How well do first-principles methods describe C2H2Cl2Cu2N3 (Pnna)?

Volume
- calculated, r²SCAN+rVV10: 12.86 Å³/atom
- experiment: 13.10 Å³/atom (90 K, diffraction)